{"compound": "ZrMnTe4", "space_group": "P-3m1", "system": "on the lattice of TiMnTe4", "method": "HSE", "highest spin magnetic moment among all atomic sites [μ_B]": 3.877}
{"compound": "V5S8", "space_group": "C2/m", "system": "+1.5% biaxial strain in the (100) plane", "method": "HSE", "highest spin magnetic moment among all atomic sites [μ_B]": 1.978, "experiment": "unstrained V5S8 (C2/m): ordered moment 1.5 μB (for V, neutron diffraction)"}
{"compound": "hexagonal Nd₃Pt₂In₃", "space_group": "P-62m", "method": "PBEsol+SOC", "highest spin magnetic moment among all atomic sites [μ_B]": 2.994, "largest magnitude of the atomic orbital moment μ_L [μ_B]": 2.197}
{"compound": "Co2Ir3Al4", "space_group": "Pmmm", "system": "spins 120° spiral", "method": "LDA", "highest spin magnetic moment among all atomic sites [μ_B]": 1.582}
{"compound": "cubic TlMnBr₃", "space_group": "Pm-3m", "method": "LDA", "remark": "doubtful: the result may have an error that comes from the set-up or the analysis", "highest spin magnetic moment among all atomic sites [μ_B]": 4.206}
{"compound": "Cu6SiO8", "space_group": "F-43m", "method": "r²SCAN", "highest spin magnetic moment among all atomic sites [μ_B]": 0.569}
{"compound": "orthorhombic Rb₂NaFeBr₆", "space_group": "Immm", "system": "spins 120° spiral", "method": "LDA+U", "highest spin magnetic moment among all atomic sites [μ_B]": 3.978, "ΔE vs. the FM-start solution [meV per Fe atom]": -20.84}
{"compound": "double perovskite Sr₂NiWO₆", "space_group": "I4/m", "system": "-1% uniaxial strain along [001]", "method": "HSEsol", "highest spin magnetic moment among all atomic sites [μ_B]": 1.724, "experiment": "Sr2NiWO6 (I4/m): ordered moment 1.9 μB (for Ni, give or take 0.2, at 1.5 K, by neutron diffraction, on a powder)"}